C7H8N4 (P21212): calculated and measured properties

Volume. Calculations give 8.89 Å³/atom with r2SCAN+rVV10. Measurements give 9.73 Å³/atom (293 K, diffraction).